Calculated properties

## monoclinic ordered Ta1.5Nb0.5O5 (Pm)
DFT-PBEsol results
density: 6.837 g/cm^3
mean nearest-neighbour distance: 1.893 angstrom
lattice constant a: 3.887 angstrom
cell parameter along the b axis: 3.834 angstrom
c: 12.97 angstrom
lattice parameter β (conventional cell): 90.05 degrees

## Li2MgBi (P4/mmm)
DFT-PBE results
average DOS within approximately ±0.4 eV of the Fermi level: 0.262 states/eV per atom

## rhombohedral chromium(III) bromide, free-standing 2D crystal, 1-layer-thick film
DFT-r2SCAN results
EA: 4.79 eV

## Al2CTe (R3m), (11-20) surface, 7.3 Å film
DFT-HSE06 results
EA: 3.62 eV

## hexagonal NbWS2Se2 (P-6m2)
DFT (LDA) results
V/N: 18.9 A^3/atom

## rhombohedral Mg2GeSiO6 (R3), neutral Mg monovacancy (site 2 of 2), calculated in a cell of 40 atoms
DFT-PBEsol results
total spin magnetic moment of the cell: 2 μ_B
max. atomic spin moment ms: 0.241 μ_B

## rocksalt titanium mononitride (Fm-3m)
DFT-PBE results
lattice constant a: 4.249 angstrom
density: 5.357 g/cm^3
mean nearest-neighbour distance: 2.125 angstrom
minimum nearest-neighbour distance: 2.125 angstrom
measured: a = 4.235 Å (powder X-ray diffraction), density = 5.43 g/cm³ (face-centred cubic)

## beta-Si3N4 (P63/m), (0001) surface, 5.8 Å film
PBE+D3(BJ) results
remark: doubtful: it includes the strain energy of another functional's geometry
γ_surf: 2.97 J/m2
measured: Si3N4 (phase not stated): mean surface energy = 1.8 J/m² (clean powder surface)

## rhombohedral ScAgS2 (R3m)
DFT-PBEsol results
lattice constant a: 3.702 angstrom
c: 20.27 angstrom
density: 4.490 g/cm^3
mean nearest-neighbour distance: 2.480 angstrom
minimum nearest-neighbour distance: 2.388 angstrom

## orthorhombic Sc2TaNbO8 (C222)
MACE-MPA-0 (machine-learned potential) results
bulk modulus: 158 GPa

## monoclinic ordered GeS0.5Se0.5 (Cm)
HSEsol results
remark: doubtful: the step to a band edge, which was taken from another method's bands, may not hold here
computed band gap Eg: 0.26 eV
measured: GeS0.5Se0.5 (alloy, Pnma): band gap = 1.28 eV (optical absorption)

## beta-AlNi
MS2 results
average DOS within approximately ±0.4 eV of the Fermi level: 0.446 states/eV per atom